First-principles data

| crystal | space group | system | functional | result | expt. |
|---|---|---|---|---|---|
| B20 iron monosilicide | - | - | DFT (r2SCAN) | density 6.532 g/cm³; mean distance to the nearest neighbour 2.254 Å; lattice constant a 4.403 Å; mean distance from the Fe site to its 13 nearest neighbours 2.518 Å | density 6.171 g/cm³ (FeSi type, X-ray), a = 4.483 Å |
| monoclinic Ba2MnB2O6 | No. 12 | opposite spins on successive (010) layers | DFT (r2SCAN) | density 5.216 g/cm³; mean distance to the nearest neighbour 1.705 Å | - |
| monoclinic potassium pentaselenide | No. 12 | - | DFT (r2SCAN) | density 3.844 g/cm³; mean distance to the nearest neighbour 2.690 Å; lattice constant a 10.53 Å; lattice constant b 8.328 Å; lattice constant c 5.166 Å; β of the conventional cell 115.6 ° | - |
| monoclinic C6F4S4 | No. 14 | - | r2SCAN+D3(BJ) | density 2.128 g/cm³; mean distance to the nearest neighbour 1.451 Å; lattice constant a 8.138 Å; lattice constant b 3.840 Å; lattice constant c 14.01 Å; β of the conventional cell 99.93 ° | - |
| orthorhombic PbHgSe2 | No. 38 | - | r2SCAN+rVV10 | density 8.929 g/cm³; mean distance to the nearest neighbour 2.844 Å; lattice constant a 4.318 Å; lattice constant b 4.051 Å; lattice constant c 12.03 Å; mean distance from the Hg site to its 5 nearest neighbours 2.923 Å | - |
| trigonal Cd3Hg2ZnTe6 | No. 156 | - | DFT (PBEsol) | density 6.567 g/cm³; mean distance to the nearest neighbour 2.763 Å; lattice constant a 4.526 Å; lattice constant c 22.37 Å; mean distance from the Te site to its 4 nearest neighbours 2.781 Å | - |
| rhombohedral LaZrC2 | No. 166 | - | DFT (r2SCAN) | density 6.466 g/cm³; mean distance to the nearest neighbour 2.470 Å; lattice constant a 3.527 Å; lattice constant c 18.18 Å; mean distance from the C site to its 3 nearest neighbours 2.393 Å | - |
| GeSe | Pmma | - | r2SCAN+D3(BJ) | density 4.372 g/cm³; mean distance to the nearest neighbour 2.373 Å; lattice constant a 4.168 Å; lattice constant b 3.588 Å; lattice constant c 7.701 Å; mean distance from the Se site to its 2 nearest neighbours 2.373 Å | GeSe (orthorhombic, Pnma): density 5.52 g/cm³ |
| trigonal ReWS3Se | No. 156 | - | r2SCAN+D3(BJ) | density 8.110 g/cm³; mean distance to the nearest neighbour 2.418 Å; lattice constant a 3.233 Å; lattice constant c 24.67 Å; mean distance from the Re site to its 6 nearest neighbours 2.389 Å | - |
| tetragonal diniobium nitride | No. 141 | - | DFT (r2SCAN) | density 8.314 g/cm³; mean distance to the nearest neighbour 2.157 Å; lattice constant a 4.414 Å; lattice constant c 8.194 Å; mean distance from the Nb site to its 3 nearest neighbours 2.192 Å | Nb2N (hexagonal close-packed, P63/mmc): density 8.08 g/cm³ (pycnometry) |
| Ag3SnTe4 | Pmn21 | - | DFT (r2SCAN) | density 6.055 g/cm³; mean distance to the nearest neighbour 2.759 Å; lattice constant a 8.897 Å; lattice constant b 7.805 Å; lattice constant c 7.525 Å; mean distance from the Sn site to its 4 nearest neighbours 2.793 Å | - |
| orthorhombic C3Te2 | No. 64 | - | r2SCAN+D3(BJ) | density 3.741 g/cm³; mean distance to the nearest neighbour 1.530 Å; lattice constant a 6.524 Å; lattice constant b 5.912 Å; lattice constant c 13.41 Å; mean distance from the Te site to its first shell of neighbours 1.911 Å | - |